Computed values

At the r²SCAN+SOC level, the Au-In compound Au2In3 (#164) (with the lattice vectors of Ir2In3) shows a calculated band-gap energy of 0.0 eV. At the PET-OMat-S (machine-learned potential) level, Al2CO (P-4m2) (remark: without LO-TO splitting) shows a highest optical phonon frequency at Γ of 786 1/cm. According to AM05, Ga3Al2AsSb4 (#44) (ε_[010] = +0.75%, uniaxial) has a calculated smallest direct gap of 0.248 eV. According to r²SCAN+rVV10, tin titanium selenide (Sn2TiSe6) (#148) has a density of states N(E) averaged over approximately EF ± 0.2 eV of 0.191 states/eV per atom. At the PBEsol level, Mg4NbS3O2 (#8) (remark: doubtful: the cell and its end members may not have kept one structure) shows an alloy formation enthalpy from the I4/m parent compounds Mg4NbO5 and Mg4NbS5 of 134.0 meV per atom. According to PET-OMAD-S (machine-learned potential), Pt (#225) (ε_biax = -0.5% in the (110) plane) has an atomic volume of 15 A^3/atom. Experimentally, unstrained Pt (Fm-3m) has a volume of 15.09 Å³/atom (diffraction). According to r²SCAN+D3(BJ)-ATM, francium scandium selenide (FrScSe2) (#166) has an atomic volume of 30 A^3/atom. At the optB88-vdW level, V3In (Pm-3n) shows a calculated band-gap energy of 0.0 eV. When it is measured, the band gap is 0 eV (A15, a metal, no gap). According to r²SCAN+SOC, LuCoPO (#129) (ε_biax = +1.5% in the (001) plane) has a density of states N(E) averaged over approximately EF ± 0.2 eV of 0.212 states/eV per atom, a maximum local spin moment of 0.573 μB and a maximum absolute local orbital moment of 0.011 μB. According to r²SCAN, calcium scandium gallium oxide (Ca4Sc2Ga4O13) (#121) has an εs of 7. At the OFR2 level, CoNi2Ga (P4/mmm) shows an atomic volume of 11 A^3/atom. At the PBEsol level, the Mg-Mn-Au compound MgMn2Au3 (#123) (remark: not the ground state) shows a calculated band-gap energy of 0.0 eV.